DFT results

Compound & Symmetry & Method & Result & expt. \\
\hline
Al9TaTi2 & No. 69 & DFT-PBEsol & intrinsic resistivity at 300 K 14.2 μΩ-cm & - \\
Bi2Mg2S4IBr & No. 8 & vdW-DF-cx & V/N 24.2 Å³/atom & - \\
Hf4PtAg & P4/mmm & DFT-HSE06 & lowest ω_opt(Γ) (< 0 if imaginary) 59.72 cm⁻¹ & - \\
BiAgSCl2 & No. 63 & DFT (LDA) & V/N 22.3 Å³/atom & volume = 24.02 Å³/atom (diffraction) \\